Calculated properties

formula & space group & system & functional & result & experiment \\
\hline
Fe₄CoNi₃ & No. 65 & platinum substituting for nickel (Pt(Ni)) (site 3 of 3), 16.7% Pt doping & PBEsol & lattice constant a 5.034 Å; lattice constant b 7.017 Å; lattice constant c 5.037 Å; mean distance from the doped site to its 12 nearest neighbours 2.547 Å; change in volume per atom 3.393 % & - \\
Zr2CS MAX phase & P63/mmc & N substituting for C, 1 in 8 & r2SCAN & lattice constant a 3.425 Å; lattice constant c 12.16 Å; mean distance from the doped site to its 6 nearest neighbours 2.320 Å; change in volume per atom -0.487 % & - \\
lithium chloride (LiCl) & No. 71 & cadmium substituting for lithium (Cd(Li)), doped at 1 in 27, biaxially strained by +1.5% in the (110) plane & PBEsol & lattice constant a 3.609 Å; lattice constant b 3.632 Å; lattice constant c 5.137 Å; mean distance from the doped site to its 6 nearest neighbours 2.779 Å; change in volume per atom 1.544 % & - \\
LiC & No. 71 & boron substituting for carbon (B(C)), 1-in-16 replacement & PBEsol & lattice constant a 3.584 Å; lattice constant b 4.826 Å; lattice constant c 5.334 Å; mean distance from the doped site to its nearest neighbour 1.373 Å; change in volume per atom 1.189 % & - \\
In₅AlSb₆ & No. 1 & zinc substituting for indium (Zn(In)) (site 1 of 5), 1-in-10 replacement & PBE & lattice constant a 4.588 Å; lattice constant b 7.981 Å; lattice constant c 12.21 Å; mean distance from the doped site to its 4 nearest neighbours 2.689 Å; change in volume per atom -2.459 % & - \\
In₂PAs & No. 160 & - & PBE & lattice constant a 4.293 Å; lattice constant c 21.05 Å; density 4.976 g/cm³; mean distance to the nearest neighbour 2.607 Å; shortest distance between two atoms 2.584 Å & - \\
Nb2TiC3 & P-3m1 & N substituting for C (next to 6 Nb), 3.7% N & PBE & lattice constant a 3.138 Å; lattice constant c 7.667 Å; mean distance from the doped site to its 6 nearest neighbours 2.263 Å; change in volume per atom -0.147 % & - \\
titanium(II) sulfide (TiS) & - & film, in (101̄0) orientation,, thickness t ≈ 8 Å & PBE & lattice constant a 3.257 Å; lattice constant b 6.468 Å; mean distance to the nearest neighbour 2.399 Å; height between the outermost atoms 7.542 Å & - \\
Sr2Pd2In & P-1 & - & r2SCAN & lattice constant a 6.056 Å; lattice constant b 6.058 Å; lattice constant c 8.323 Å & - \\
ZrSnS4 & P2/m & - & PBE+D3(BJ) & lattice constant a 5.725 Å; lattice constant b 3.642 Å; lattice constant c 6.409 Å; β of the conventional cell 91.97 ° & - \\
MgZn₃O₄ & No. 221 & indium substituting for zinc (In(Zn)), 1-in-12 replacement & PBE & lattice constant a 4.364 Å; mean distance from the doped site to its 6 nearest neighbours 2.205 Å; change in volume per atom 3.689 % & - \\
half-Heusler LuPtBi & - & nickel substituting for platinum (Ni(Pt)), 12.5% Ni doping & PBEsol & lattice constant a 6.551 Å; mean distance from the doped site to its 8 nearest neighbours 2.785 Å; change in volume per atom -1.365 % & - \\
SnSi4Ge5 & I-4 & B substituting for Si, 25% B & LDA & lattice constant a 8.593 Å; lattice constant c 5.483 Å; mean distance from the doped site to its 4 nearest neighbours 2.082 Å; change in volume per atom -8.252 % & - \\
TiNbC & No. 156 & zirconium substituting for niobium (Zr(Nb)), 1-in-9 replacement & PBE & lattice constant a 3.097 Å; lattice constant c 4.961 Å; mean distance from the doped site to its 3 nearest neighbours 2.263 Å; change in volume per atom 1.259 % & - \\
WVS₃Se & No. 156 & tellurium substituting for selenium (Te(Se)), 1-in-4 replacement & PBE+D3(BJ) & lattice constant a 3.186 Å; lattice constant c 12.25 Å; mean distance from the doped site to its 3 nearest neighbours 2.674 Å; change in volume per atom 1.715 % & - \\
NbSSe & No. 187 & tantalum substituting for niobium (Ta(Nb)) (next to 6 S), 1-in-8 replacement & PBE+D3(BJ) & lattice constant a 3.358 Å; lattice constant c 12.23 Å; mean distance from the doped site to its 6 nearest neighbours 2.475 Å; change in volume per atom 0.131 % & - \\
zinc silicon nitride (ZnSiN₂) & No. 160 & - & PBE & lattice constant a 3.089 Å; lattice constant c 15.67 Å & - \\
K₂RuMoO₆ & No. 123 & gallium substituting for ruthenium (Ga(Ru)), 1-in-4 replacement & PBE & lattice constant a 3.928 Å; lattice constant c 7.897 Å; mean distance from the doped site to its 6 nearest neighbours 2.025 Å; change in volume per atom 0.227 % & - \\
Tl₂TiF₆ & No. 164 & - & PBEsol & lattice constant a 5.877 Å; lattice constant c 4.779 Å; density 6.628 g/cm³; mean distance to the nearest neighbour 2.105 Å; mean distance from Tl to its 12 nearest neighbours 2.995 Å & a = 5.961, c = 4.856 Å (powder X-ray diffraction) \\
ThSiS & I4/mmm & - & r2SCAN & lattice constant a 3.912 Å; lattice constant c 17.21 Å & - \\
aluminium selenide (Al₂Se₃) & No. 9 & antimony substituting for selenium (Sb(Se)) (site 1 of 3), 5.56% Sb doping & PBEsol & lattice constant a 11.75 Å; lattice constant b 6.739 Å; lattice constant c 7.252 Å; mean distance from the doped site to its 2 nearest neighbours 2.588 Å; change in volume per atom 0.940 % & - \\
zinc-blende GaSb & F-43m & Ge substituting for Sb, 6.25% Ge & PBEsol & lattice constant a 6.079 Å; mean distance from the doped site to its 4 nearest neighbours 2.451 Å; change in volume per atom -1.596 % & - \\
MoCrSi₂ & No. 4 & - & PBEsol & lattice constant a 4.705 Å; lattice constant b 4.717 Å; lattice constant c 4.706 Å; density 6.492 g/cm³; mean distance to the nearest neighbour 2.362 Å; β of the conventional cell 90.71 ° & - \\
Ti₃MoCN₃ & No. 38 & tungsten substituting for molybdenum (W(Mo)), 1-in-4 replacement & PBEsol & lattice constant a 2.992 Å; lattice constant b 6.004 Å; lattice constant c 8.524 Å; mean distance from the doped site to its 6 nearest neighbours 2.134 Å; change in volume per atom 0.088 % & - \\
elemental silicon (Si) & No. 2 & - & PBE & lattice constant a 3.869 Å; lattice constant b 6.372 Å; lattice constant c 7.228 Å & - \\
In2GaAl3Sb6 & Cm & Te substituting for Sb (site 3 of 6), 5.56% Te & r2SCAN & lattice constant a 14.86 Å; lattice constant b 4.458 Å; lattice constant c 12.65 Å; mean distance from the doped site to its 4 nearest neighbours 2.862 Å; change in volume per atom 1.060 % & - \\
Al₃N₂As & No. 8 & sulfur substituting for arsenic (S(As)), 1-in-5 replacement & PBE & lattice constant a 5.810 Å; lattice constant b 10.28 Å; lattice constant c 3.361 Å; mean distance from the doped site to its 4 nearest neighbours 2.380 Å; change in volume per atom -0.575 % & - \\
B2 CoGa & Pm-3m & - & PBE & lattice constant a 2.891 Å; density 8.845 g/cm³; mean distance to the nearest neighbour 2.503 Å; shortest distance between two atoms 2.503 Å & a = 2.875 Å (B2) \\
In₂Al₃As₅ & No. 8 & - & PBEsol & lattice constant a 7.137 Å; lattice constant b 20.65 Å; lattice constant c 4.120 Å & - \\
Sb₄Se₃Te₃ & No. 1 & - & PBE & lattice constant a 4.202 Å; lattice constant b 7.274 Å; lattice constant c 10.83 Å & - \\
Sn3Si5 & P-43m & - & r2SCAN & lattice constant a 5.864 Å & - \\
TiSnS₂Se₂ & No. 8 & - & r2SCAN+D3(BJ) & lattice constant a 13.57 Å; lattice constant b 3.585 Å; lattice constant c 6.409 Å; density 4.682 g/cm³; mean distance to the nearest neighbour 2.512 Å; β of the conventional cell 117.8 ° & - \\